We ran PBE on Ga2NP (P-4m2) (remark: without LO-TO splitting) and found that its highest-frequency Γ mode without LO–TO splitting is 478 cm⁻¹.
We ran r2SCAN on cubic Na<sub>3</sub>Au (Fm-3m) (remark: without LO-TO splitting) and found that its highest-frequency Γ mode without LO–TO splitting is 171 cm⁻¹.
In experiments on BN (hexagonal, AA' stacking, P63/mmc), the highest zone-centre phonon is 1366 cm⁻¹ (Raman spectroscopy). When orthorhombic BN (Fmm2) is calculated with rVV10 (remark: without LO-TO splitting), the highest-frequency Γ mode without LO–TO splitting is 1323 cm⁻¹.
We ran LDA on trigonal CdZnSSe (P3m1) (remark: without LO-TO splitting) and found that its highest-frequency Γ mode without LO–TO splitting is 290 cm⁻¹.
When rhombohedral NaNCO (R3m) (+2.4% uniaxial strain along [0001]) is calculated with LDA (remark: without LO-TO splitting), the highest-frequency Γ mode without LO–TO splitting is 2282 cm⁻¹.
When orthorhombic CoNi<sub>3</sub>Si<sub>8</sub> (Pmmm) is calculated with PET-MAD-S 1.6 (machine-learned potential) (remark: without LO-TO splitting), the highest-frequency Γ mode without LO–TO splitting is 426 cm⁻¹.
As measured, unstrained CoSi (P213) has a highest zone-centre phonon of 420 cm⁻¹ (single crystal, infrared reflectivity). When B20 CoSi (P213) (-3% biaxial strain in the (001) plane, other dimensions held) is calculated with PBEsol (remark: without LO-TO splitting), the highest-frequency Γ mode without LO–TO splitting is 496 cm⁻¹.
When tetragonal Ga<sub>5</sub>P<sub>2</sub>As<sub>2</sub>Sb (I-4m2) is calculated with PBEsol (remark: without LO-TO splitting), the highest-frequency Γ mode without LO–TO splitting is 350 cm⁻¹.
When ThPd2H2 (P6/mmm) is calculated with SevenNet-0 (machine-learned potential) (remark: doubtful: it relaxed to a cell whose proportions differ from the given one's by over 8%; without LO-TO splitting), the highest-frequency Γ mode without LO–TO splitting is 1168 cm⁻¹.
We ran Stillinger-Weber (force field) on a sheet of MoSe2 (+1% uniaxial strain along a shortest lattice vector, other dimensions held) (remark: without LO-TO splitting) and found that its highest-frequency Γ mode without LO–TO splitting is 404 cm⁻¹.
In experiments on GeZrO4 (I41/a), the highest zone-centre phonon is 802 cm⁻¹ (powder, Raman spectroscopy). We ran PBEsol on GeZrO4 (R-3m) (remark: without LO-TO splitting) and found that its highest-frequency Γ mode without LO–TO splitting is 563 cm⁻¹.
When cubic CoN (F-43m) (-1.2% uniaxial strain along [111]) is calculated with PET-OMAD-S (machine-learned potential) (remark: without LO-TO splitting), the highest-frequency Γ mode without LO–TO splitting is 629 cm⁻¹.
Experiment gives ZnTe (zinc blende, F-43m) a highest zone-centre phonon of 177 cm⁻¹ (single crystal, 300 K, off-resonance Raman). When wurtzite ZnTe (P6<sub>3</sub>mc) is calculated with LDA (remark: without LO-TO splitting), the highest-frequency Γ mode without LO–TO splitting is 192 cm⁻¹.
When trigonal Sn<sub>2</sub>Hg<sub>3</sub>Zn<sub>3</sub>S<sub>8</sub> (P3m1) is calculated with PET-OMAD-S (machine-learned potential) (remark: without LO-TO splitting), the highest-frequency Γ mode without LO–TO splitting is 323 cm⁻¹.
When hexagonal CrTi<sub>6</sub>C<sub>4</sub>Si (P-6m2) is calculated with PET-OMat-S (machine-learned potential) (remark: without LO-TO splitting), the highest-frequency Γ mode without LO–TO splitting is 679 cm⁻¹.
We ran PBE on tetragonal Ba<sub>2</sub>HfZrO<sub>6</sub> (P4/mmm) (remark: without LO-TO splitting) and found that its highest-frequency Γ mode without LO–TO splitting is 703 cm⁻¹.